First-principles data

Task: estimate the PET-OMAD-S (machine-learned potential) result for cubic Laves phase HfW2 (-0.5% uniaxial strain along [111]).
Answer: average volume per atom 17.9 A^3/atom
Measurements on unstrained HfW2 (Fd-3m) find a volume of 18.23 Å³/atom (diffraction).